{"compound": "P2TeO8", "space_group": "C2/m, monoclinic", "method": "revPBE0+SOC", "theoretical smallest direct gap [eV]": 4.168}
{"compound": "YMnFeSi2", "space_group": "F222, orthorhombic", "system": "ordered I-4m2 structure", "method": "optPBE-vdW", "theoretical band gap [eV]": 0.00}
{"compound": "InGa3P2As2", "space_group": "P3m1, trigonal", "method": "AM05", "theoretical band gap [eV]": 0.53}
{"compound": "Ni3Ti-type ZrPd3", "method": "optPBE-vdW", "density of states within about 0.4 eV of the Fermi level [states/eV per atom]": 0.220}
{"compound": "ZrIr2Si2", "space_group": "I4/mmm, tetragonal", "method": "r²SCAN", "theoretical band gap [eV]": 0.00}
{"compound": "Y3Ru2In", "space_group": "P4/mmm, tetragonal", "method": "optB88-vdW", "density of states within about 0.2 eV of the Fermi level [states/eV per atom]": 0.546}
{"compound": "CsMgIrCl6", "space_group": "P312", "method": "HSE", "theoretical smallest direct gap [eV]": 3.949}
{"compound": "Li2TeCl6", "space_group": "P-31m, trigonal", "system": "ordered, space group P-31m, 67% unlike pairs", "method": "HSE06+D3(BJ)", "theoretical band gap [eV]": 3.43}
{"compound": "CsRbVF2Br4", "space_group": "I-4m2, tetragonal", "method": "GGA-PBEsol", "magnetic moment [μB/atom]": 0.11}
{"compound": "NiV2MoO6", "space_group": "R3, rhombohedral", "method": "MACE-MPA-0 (machine-learned potential)", "remark": "not the ground state; doubtful: it relaxed to a cell whose proportions differ from the given one's by over 8%", "bulk modulus [GPa]": 166}
{"compound": "Co5Al6", "space_group": "Immm, orthorhombic", "method": "MEAM (force field)", "lowest optical phonon at the zone centre (negative if imaginary) [cm⁻¹]": 145.6}
{"compound": "VFeCoAu", "space_group": "Pmmm, orthorhombic", "method": "GGA-PBEsol", "remark": "doubtful", "density of states within about 0.2 eV of the Fermi level [states/eV per atom]": 0.783, "mean Fermi velocity [10⁵ m/s]": 2.267, "spin polarisation near the Fermi level [%]": -86.72, "shear modulus (Hill average) [GPa]": 124.2, "Young's modulus (Hill average) [GPa]": 308.8, "largest spin moment on one atom [μB]": 1.779}
{"compound": "RuO4 (ruthenium(VIII) oxide)", "space_group": "C2/c, monoclinic", "method": "HSE06+D3", "lattice constant a [Å]": 9.401, "lattice constant b [Å]": 4.517, "lattice constant c [Å]": 8.626, "density [g/cm³]": 3.346, "mean distance to the nearest neighbour [Å]": 1.670, "β of the conventional cell [°]": 116.6, "lab value": "density = 3.29 g/cm³ (monoclinic, relative density)"}
{"compound": "Pb3Be3S2Se4", "space_group": "Cm", "method": "GGA-PBEsol", "onset of strong absorption (10 per μm) [eV]": 1.824, "reflectance at 589 nm [%]": 33.51, "refractive index at 589 nm": 3.626, "extinction coefficient at 589 nm": 0.644, "refractive index at 193 nm": 1.646, "extinction coefficient at 193 nm": 2.071}
{"compound": "Sb2O3 (diantimony trioxide)", "space_group": "R-3c, rhombohedral", "method": "r²SCAN", "theoretical smallest direct gap [eV]": 2.710, "lab value": "Sb2O3 (orthorhombic, Pccn): optical gap = 3.3 eV"}
{"compound": "Ga4AlN2P3", "space_group": "R3m, rhombohedral", "method": "GGA-PBEsol", "formation energy [eV/atom]": -0.36}
{"compound": "beta-cristobalite silicon dioxide", "space_group": "I-42d, tetragonal", "system": "biaxial ε∥ = -2.4%, (100) plane", "method": "BKS (force field)", "volume [Å³/atom]": 15.9, "lab value": "unstrained SiO2 (P3121): volume = 12.58 Å³/atom (diffraction)"}
{"compound": "palmierite-type barium orthovanadate", "system": "biaxial ε∥ = +2%, (0001) plane", "method": "evGW@r2SCAN", "theoretical band gap [eV]": 7.18, "lab value": "unstrained Ba3V2O8 (R-3m): optical gap = 3.57 eV (powder, diffuse reflectance edge)"}
{"compound": "SrAuNi4", "space_group": "P-6m2, hexagonal", "method": "PET-OMat-S (machine-learned potential)", "formation energy [eV/atom]": -0.10}
{"compound": "Cu6PNbS8", "space_group": "P-4m2, tetragonal", "method": "HSE", "theoretical smallest direct gap [eV]": 2.620}
{"compound": "CsTl2OCl", "space_group": "P4/mbm", "method": "HSE", "theoretical band gap [eV]": 0.00}
{"compound": "Sr2MgH6", "space_group": "P-3m1, trigonal", "system": "+2% [11-20] uniaxial strain, lateral dimensions fixed", "method": "HSE06+BSE", "refractive index at 589 nm with excitons": 2.356}
{"compound": "Cu3PSe4 (copper selenophosphate)", "space_group": "I-42m, tetragonal", "method": "r²SCAN", "bulk modulus [GPa]": 72}
{"compound": "BeMnS2", "space_group": "I-42d, tetragonal", "system": "under 4.5 GPa pressure", "method": "HSE", "theoretical band gap [eV]": 3.79}
{"compound": "Zr2InN", "space_group": "P63/mmc, hexagonal", "method": "CHGNet 0.3.0 (machine-learned potential)", "volume [Å³/atom]": 18.0}
{"compound": "Pb5S2SeTe2", "space_group": "I4mm, tetragonal", "system": "under 2 GPa pressure", "method": "r²SCAN", "lattice constant a [Å]": 4.371, "lattice constant c [Å]": 31.15, "density [g/cm³]": 8.006, "mean distance to the nearest neighbour [Å]": 2.941}
{"compound": "AgCuAuSn", "space_group": "Pmmm, orthorhombic", "method": "PET-OMat-S (machine-learned potential)", "lowest optical phonon at the zone centre (negative if imaginary) [cm⁻¹]": 40.39}
{"compound": "C2H5N11O2", "space_group": "P-1", "system": "at 3 GPa", "method": "r2SCAN+D3(BJ)", "remark": "doubtful", "hole mass (harmonic mean over directions) [m_e]": 9.317}
{"compound": "LuCr2AlO6", "space_group": "R3, rhombohedral", "method": "GGA-PBEsol", "remark": "without LO-TO splitting", "highest zone-center phonon [cm-1]": 643}
{"compound": "Hf7Te", "space_group": "Fm-3m, cubic", "method": "MACE-MPA-0 (machine-learned potential)", "longitudinal speed of sound in a polycrystal [km/s]": 3.368, "transverse speed of sound in a polycrystal [km/s]": 1.585, "elastic Debye temperature [K]": 190.3}
{"compound": "CsLiOsO4", "space_group": "I-4, tetragonal", "method": "GGA-PBEsol", "remark": "doubtful", "theoretical band gap [eV]": 0.86}
{"compound": "KAu3S2", "space_group": "R-3m", "method": "r2SCAN+rVV10", "remark": "doubtful: it includes the strain energy of another functional's geometry", "formation energy [eV/atom]": -0.25}